- Ta₂O₅ (Pmmn), -0.75% axial strain in the [010] direction: DFT-PBE V/N 14 Å³ per atom; vs measured: unstrained Ta2O5 (Pmmm): volume = 12.73 Å³/atom (diffraction)
- GeSnSe4, sheet: DFT-PBEsol VBM depth below vacuum 5.7 eV
- GeSi₂N₄ (R3m): rev-vdW-DF2 computed minimum vertical band gap 2.548 eV
- W₂MoReS₈ (P3m1), under +4.5% shear between [11̄00] and [0001]: rVV10 density of states within about 0.4 eV of the Fermi energy 0.316 states/eV per atom, strain energy 1.670 meV/atom, tangential stress 0.576 GPa